Calculated properties

With derived from r2SCAN and from the RPA on formation and cohesion (on r2SCAN's orbitals), we obtain for SrCaGe in Pnma, no. 62 a disagreement between the RPA's formation energy and the functional's of 0.058 eV per atom.
Calculations on Y2Te5O13 in P-1, no. 2 with r2SCAN+U yield an energy of formation of -1.95 eV per atom.
With r2SCAN+rVV10, we obtain for the (100) facet of AcAgBi2 in P4/nmm, no. 129 a work function of 3.67 eV.
Calculations on Ruddlesden-Popper Sr3Fe2O6 with HSE06 yield a volume of 13.8 Å³ per atom.
Calculations on Hf3Se4 in Cmmm, no. 65 with r2SCAN yield an energy of formation of -1.28 eV per atom.
Calculations on multilayer Ti3C2 MXene with r2SCAN+DMFT at 600 K with a fixed double counting, paramagnetic yield a paramagnet's gap by DMFT of 0.0 eV, a mass enhancement by DMFT of 1.12, an electronic heat capacity coefficient γ by DMFT, per formula unit of 3.5 mJ/(mol K²), a largest instantaneous local moment along one axis by DMFT of 1.53 μB and a paramagnet's largest lasting local moment along one axis by DMFT of 0.07 μB.
With r2SCAN+rVV10, we obtain for ZnInAsSe in R3m, no. 160 an energy of formation of -0.55 eV per atom.
With derived from r2SCAN and from AFQMC on cohesion (with the RPA's size correction), we obtain for KBaP in F-43m, no. 216 a cohesive energy by AFQMC per volume of 0.0783 eV/Å³.
Calculations on EuIr2Si2 in I4/mmm, no. 139 with r2SCAN (remark: the magnetic order is undecided) yield a net moment of 0.00 μB per atom.
Calculations on ScCu2P2 in P-3m1, no. 164 with r2SCAN yield a density of 5.05 g/cm³, an energy above competing phases of -21 meV/atom, a cohesive energy of 4.49 eV/atom and a states at Fermi level of 0.40 per eV per atom.
Calculations on NaInSe2 in R-3m with r2SCAN yield a density of 5.10 g/cm³, an energy above competing phases of -45 meV/atom and a cohesive energy of 3.14 eV/atom.
Calculations on KSrCeSbO6 in F-43m, no. 216 with HSE06 yield a calculated band gap of 3.95 eV.
Calculations on BaCN2 in R-3c, no. 167 with r2SCAN yield a calculated band gap of 2.58 eV.
With r2SCAN+rVV10, we obtain for InAsS in Pnma a volume of 24.7 Å³ per atom.
Calculations on TiSnF6 in Fm-3m, no. 225 with r2SCAN yield a bulk modulus of 56 GPa.
With diffusion Monte Carlo on cohesion (with LDA's fixed nodes, against r2SCAN), we obtain for Cs2ZrF6 in P-3m1 a correction by diffusion Monte Carlo to the cohesive energy of 0.02 eV per atom.
Calculations on La2Ni3As4 in P-4m2, no. 115 with the RPA on the bulk modulus (on r2SCAN's orbitals) yield a bulk modulus by the RPA of 112 GPa.
Calculations on RaBiO2I in Cmcm, no. 63 with HSE06 yield a calculated band gap of 3.90 eV.
Calculations on CaCN2 in R-3m, no. 166 with AFQMC on the volume (with the RPA's size correction) yield a bulk modulus by AFQMC of 72.7 GPa, a volume by AFQMC of 14.46 Å³ per atom and a correction by AFQMC to the volume of -0.1 %. Experimentally, CaCN2 (R-3m) has a volume of 14.54 Å³/atom (diffraction).
With AFQMC on cohesion (against r2SCAN), we obtain for cubic K2NaYF6 a correction by AFQMC to the cohesive energy of 0.03 eV per atom.
With r2SCAN, we obtain for orthorhombic LaYO3 in Pnma a volume of 15.3 Å³ per atom.
Calculations on the (101) facet of RhGe in Pnma, no. 62 with r2SCAN yield a work function of 4.86 eV.
With HSE06, we obtain for K2P in R-3m a calculated least direct gap of 0.80 eV.
With r2SCAN+U, we obtain for the (001) surface of SrLaFeO4 in I4mm (remark: may be polar) a surface energy of 1.12 J/m².
With r2SCAN+U, we obtain for SrCo4O8 in C2/m, no. 12 a density of 4.68 g/cm³ and an energy above competing phases of 29 meV/atom.
Calculations on Ba2TaO4 in I4/mmm, no. 139 with r2SCAN yield a net moment of 0.00 μB per atom.
Calculations on SnVO4 in P-1, no. 2 with r2SCAN+U yield a shear modulus of 100 GPa and a Young's modulus of 258 GPa.
Calculations on Si2BP in P2221 with HSE06 yield a calculated least direct gap of 0.51 eV.
Calculations on LaBi3Ni4O12 in P1, no. 1 with r2SCAN yield a shear modulus of 73 GPa and a Young's modulus of 190 GPa.
Calculations on the (110) facet of monoclinic Cu2GeS3 with r2SCAN yield a surface energy of 0.44 J/m².
Calculations on the (100) facet of Ba3SrCa2Mo2O12 in P-4m2, no. 115 with r2SCAN yield a surface energy of 1.05 J/m².
Calculations on CuCdGaS3 in C2221, no. 20 with r2SCAN+rVV10 yield a density of 4.64 g/cm³, an energy above competing phases of 22 meV/atom and a cohesive energy of 3.66 eV/atom.